Computed values

We ran hybrid DFT (HSE06) on PdAl₄Si (#141) (remark: doubtful: it includes the strain energy of another functional's geometry) and found that its formation enthalpy is -0.38 eV/atom. When ZnTe (P63mc) (at 2 GPa) is calculated with hybrid DFT (HSE06), the average volume per atom is 27.9 Å^3/atom. In the lab, ZnTe (F-43m) at ambient pressure shows a volume of 28.22 Å³/atom (diffraction). When W₂V₂SSe₇ (#156) (on the lattice of W2Mo2SSe7) is calculated with HISS, the maximum local spin moment is 1.260 μ_B. We ran OFR2 on Pb₄GeTe₅ (#71) (on the lattice of Pb4SnTe5) and found that its theoretical minimum direct energy gap is 0.741 eV. We ran DFT (PBEsol) on cubic CaGeO₃ perovskite and found that its average volume per atom is 10.4 Å^3/atom. Measurements on CaGeO3 (Pnma) find a volume of 10.32 Å³/atom (diffraction). When MgIr2Sn2 (P-3m1) (-0.75% biaxial strain in the (11-20) plane) is calculated with hybrid DFT (HSE06), the theoretical band gap Eg is 0.00 eV. We ran PET-OMat-S (machine-learned potential) on Cd₃HgSe₄ (#160) and found that its formation enthalpy is -0.51 eV/atom. We ran PET-OMat-S (machine-learned potential) on IrPtGe (F-43m) and found that its min. optical phonon freq. at Γ (imag. as negative) is 153.9 cm-1.